Computed values

LaRhGe (Pnma) by DFT-PBEsol → ΔHf -0.92 eV/atom
molybdenite (moly disulfide) (P6₃/mmc), (0001) surface plane by band alignment in G0W0 (on r2SCAN's bands) → G0W0 ionization potential of the most stable surface 5.95 eV, EA (G0W0) 4.55 eV; vs measured: MoS2 (2H monolayer, P63/mmc): ionisation energy = 6.02 eV (monolayer, UPS); MoS2 (P63/mmc): electron affinity = 4 eV
Sr₃Ga₂O₆ (P2₁/c) by DFT-r2SCAN → ρ_calc 4.68 g/cc, energy relative to competing phases 33 meV per atom, E_coh per atom 5.19 eV/atom
Cu₂CoB₂O₆ (P2₁/c) by r2SCANh → ΔHf -1.74 eV/atom
LaYPd₄ (F-43m) by DFT-r2SCAN → magnetic moment 0.00 μ_B/atom
ZnAlBS4 (I-4) by DFT-r2SCAN → computed band gap 3.45 eV
Ca32Ti7RuN32 (P1) by r2SCANh → V/N 15.6 Å3/atom
Pd6Ag3Sb (P21/m) by DFT-r2SCAN → ρ_calc 11.05 g/cc, energy relative to competing phases 19 meV per atom, E_coh per atom 3.77 eV/atom, DOS at EF 0.32 per eV per atom